Calculated properties

In3GaP2As2 (Amm2), neutral Ga on the In site (site 2 of 2), 32-atom cell
functional: HSE06@PBE
computed maximum bandgap in the neighbourhood of the Fermi energy: 0.726 eV
computed energy gap between occupied and unoccupied states: 0.726 eV

K6Si2O7 (P21/c)
functional: HSE
computed maximum bandgap in the neighbourhood of the Fermi energy: 5.278 eV
computed energy gap between occupied and unoccupied states: 5.278 eV

alpha-germanium telluride
functional: r²SCAN
computed maximum bandgap in the neighbourhood of the Fermi energy: 0.412 eV
computed energy gap between occupied and unoccupied states: 0.412 eV
experiment: band gap 0.6 eV (distorted rock salt)

HfPtS2Se2 (Pm)
functional: HSE06@PBE
computed maximum bandgap in the neighbourhood of the Fermi energy: 1.018 eV
computed energy gap between occupied and unoccupied states: 1.018 eV

YAl3O6 (R3)
functional: HSE06@PBE
computed maximum bandgap in the neighbourhood of the Fermi energy: 7.116 eV
computed energy gap between occupied and unoccupied states: 7.116 eV

β-gallium selenide
functional: optB88-vdW
computed maximum bandgap in the neighbourhood of the Fermi energy: 0.977 eV
computed energy gap between occupied and unoccupied states: 0.977 eV
experiment: band gap 2.0 eV

Al4PAs3 (Pmm2), Pb substituting for Al (next to 4 As), 12.5% Pb
functional: r²SCAN
computed maximum bandgap in the neighbourhood of the Fermi energy: 0.397 eV
computed energy gap between occupied and unoccupied states: 0.000 eV

WMoS4 (P-3m1), neutral S on the W site, 48-atom cell
functional: r2SCAN+D3(BJ)
computed maximum bandgap in the neighbourhood of the Fermi energy: 0.296 eV
computed energy gap between occupied and unoccupied states: 0.296 eV
experiment: undoped WMoS4 (alloy, P63/mmc): band gap 1.4 eV (photoluminescence at ambient conditions)

SnSi3 (R3m), Al substituting for Sn, 1 in 7
functional: r²SCAN
computed maximum bandgap in the neighbourhood of the Fermi energy: 0.221 eV
computed energy gap between occupied and unoccupied states: 0.000 eV

Cs3RbBr2I2 (R-3m)
functional: GGA-PBE
computed maximum bandgap in the neighbourhood of the Fermi energy: 3.933 eV
computed energy gap between occupied and unoccupied states: 3.933 eV

ZrSnS4 (P3m1)
functional: HSE
computed maximum bandgap in the neighbourhood of the Fermi energy: 1.722 eV
computed energy gap between occupied and unoccupied states: 1.722 eV

In3GaTe2Se2 (P3m1), neutral Te-on-Se antisite (site 1 of 2), 32-atom cell
functional: PBE+D3(BJ)
computed maximum bandgap in the neighbourhood of the Fermi energy: 0.227 eV
computed energy gap between occupied and unoccupied states: 0.227 eV

MoSSe (P3m1), vanadium on the Mo site (site 3 of 4), 8.33% V
functional: PBE+D3(BJ)
computed maximum bandgap in the neighbourhood of the Fermi energy: 0.268 eV
computed energy gap between occupied and unoccupied states: 0.000 eV
experiment: MoSSe (P3m1): optical gap 1.78 eV (film, 1 layer, 0 K, photoluminescence of the neutral exciton)

copper(I) oxide (Pn-3m), Zn on the Cu site, 1 in 16
functional: r²SCAN
computed maximum bandgap in the neighbourhood of the Fermi energy: 0.464 eV
computed energy gap between occupied and unoccupied states: 0.000 eV
experiment: undoped Cu2O (Pn-3m): band gap 2.2 eV (direct)

3C-aluminum nitride, Ge on the Al site, 1 in 27
functional: PBE+D3
computed maximum bandgap in the neighbourhood of the Fermi energy: 3.232 eV
computed energy gap between occupied and unoccupied states: 0.000 eV
experiment: undoped AlN (zinc blende, F-43m): band gap 5.34 eV (indirect)

CaMg2S3O12 (P63/m)
functional: DFT-LDA
computed maximum bandgap in the neighbourhood of the Fermi energy: 5.379 eV
computed energy gap between occupied and unoccupied states: 5.379 eV

Si3C5 (P-43m), Al on the C site (next to 1 C), 1 in 40
functional: DFT-LDA
remark: doubtful: the moment doesn't fit the electron count, so bands are partly filled on this k-mesh
computed maximum bandgap in the neighbourhood of the Fermi energy: 0.232 eV
computed energy gap between occupied and unoccupied states: 0.000 eV

YScAlN3 (P3m1)
functional: HSE
computed maximum bandgap in the neighbourhood of the Fermi energy: 1.377 eV
computed energy gap between occupied and unoccupied states: 1.377 eV

GaAl2N3 (Cmc21), neutral Al on the Ga site, 24-atom cell
functional: GGA-PBE
computed maximum bandgap in the neighbourhood of the Fermi energy: 3.296 eV
computed energy gap between occupied and unoccupied states: 3.296 eV
experiment: GaAl2N3 (alloy, P63mc): band gap 4.87 eV (film, optical transmittance and reflectance)

BeO (P42/mnm)
functional: DFT-LDA
computed maximum bandgap in the neighbourhood of the Fermi energy: 7.214 eV
computed energy gap between occupied and unoccupied states: 7.214 eV
experiment: BeO (wurtzite, P63mc): band gap 10.6 eV

ilmenite-type zinc metatitanate (R-3), Sb on the Ti site, 1 in 8
functional: PBE0+D3(BJ)
computed maximum bandgap in the neighbourhood of the Fermi energy: 4.229 eV
computed energy gap between occupied and unoccupied states: 0.948 eV
net spin magnetization integrated over the cell: 1 Bohr magnetons
largest atomic spin magnetic moment: 0.172 Bohr magnetons
experiment: undoped ZnTiO3 (R-3): band gap 3.06 eV

NaAgCl2 (P4/mmm), S on the Cl site (next to 4 Ag and 2 Na), 1 in 16
functional: GGA-PBE
computed maximum bandgap in the neighbourhood of the Fermi energy: 1.376 eV
computed energy gap between occupied and unoccupied states: 0.000 eV

InGaAl2N4 (Cm), neutral Al vacancy (site 4 of 4), 32-atom cell
functional: B3LYP+D4
remark: doubtful: the moment doesn't fit the electron count, so bands are partly filled on this k-mesh
computed maximum bandgap in the neighbourhood of the Fermi energy: 1.151 eV
computed energy gap between occupied and unoccupied states: 0.000 eV
net spin magnetization integrated over the cell: 2 Bohr magnetons
largest atomic spin magnetic moment: 0.552 Bohr magnetons

Sr2H3I (P-3m1)
functional: RPBE
computed maximum bandgap in the neighbourhood of the Fermi energy: 2.271 eV
computed energy gap between occupied and unoccupied states: 2.271 eV

Cd4S3Se (P3m1), neutral Cu in an interstitial position, 32-atom cell
functional: LAK
computed maximum bandgap in the neighbourhood of the Fermi energy: 1.214 eV
computed energy gap between occupied and unoccupied states: 0.000 eV

Cd3S2Se (Cm), neutral Se vacancy (site 1 of 2), 36-atom cell
functional: GGA-PBEsol
computed maximum bandgap in the neighbourhood of the Fermi energy: 1.437 eV
computed energy gap between occupied and unoccupied states: 1.437 eV

Cd2SeTe (P-4m2), neutral Se vacancy, 32-atom cell
functional: HSE06@PBE
computed maximum bandgap in the neighbourhood of the Fermi energy: 1.603 eV
computed energy gap between occupied and unoccupied states: 1.603 eV

GaAl4P5 (I-4)
functional: WC
computed maximum bandgap in the neighbourhood of the Fermi energy: 1.494 eV
computed energy gap between occupied and unoccupied states: 1.494 eV

SbScSe2Te (R3m), S on the Te site, 1 in 7
functional: r2SCAN+D3(BJ)-ATM
computed maximum bandgap in the neighbourhood of the Fermi energy: 0.701 eV
computed energy gap between occupied and unoccupied states: 0.701 eV

Na3As-type sodium antimonide, neutral Na vacancy (11-fold site), 24-atom cell
functional: DFT-LDA
computed maximum bandgap in the neighbourhood of the Fermi energy: 0.440 eV
computed energy gap between occupied and unoccupied states: 0.000 eV
experiment: Na3Sb (hexagonal, P63/mmc): band gap 1.1 eV (n-type photocathode)

WMoS3Te (P3m1), Nb on the W site, under -1.5% of biaxial strain in the (0001) plane (on the ordered crystal's own axes), 1 in 4
functional: HSEsol
computed maximum bandgap in the neighbourhood of the Fermi energy: 0.608 eV
computed energy gap between occupied and unoccupied states: 0.000 eV

cubic rubidium cadmium fluoride, neutral Cd vacancy, 40-atom cell
functional: DFT-LDA
remark: doubtful: the moment doesn't fit the electron count, so bands are partly filled on this k-mesh
computed maximum bandgap in the neighbourhood of the Fermi energy: 3.360 eV
computed energy gap between occupied and unoccupied states: 0.000 eV